formula	symmetry	experiment	theory	compression modulus [GPa]
α-MnAs	P63/mmc	bulk modulus = 28.8 GPa (single crystal, Reuss value from compliances measured by Dörfler and Bärner)	r2SCAN	70
Ta₂ZrN	P4/nmm, #129	-	r2SCAN+rVV10	220
Sb4Se2S	R-3m	-	r2SCAN+D4	32
delta-Gd₂Si₂O₇	Pnma, #62	-	r2SCAN	117
wollastonite (CaSiO₃)	P1̄, #2	CaSiO3 (cubic perovskite, Pm-3m): bulk modulus = 236 GPa (300 K, isothermal, compression)	r2SCAN	103
Fe₂CaO₄	Cmcm, #63	Fe2CaO4 (Pnma): bulk modulus = 159 GPa (single crystal, single-crystal X-ray diffraction under pressure)	r2SCAN	177
TiHf₃C₄	Pm3̄m, #221	-	r2SCAN	245
AuPtHf	P4/nmm, #129	-	r2SCAN	187
Mg₂SrP₂	P3̄m1, #164	-	r2SCAN	58
BaTi2Nb2O6	P4/mmm	-	r2SCAN	195
ZnNiBa₂	R3m, #160	-	r2SCAN+rVV10	18
V₃CaO₈	P2₁/m, #11	-	r2SCAN+U	82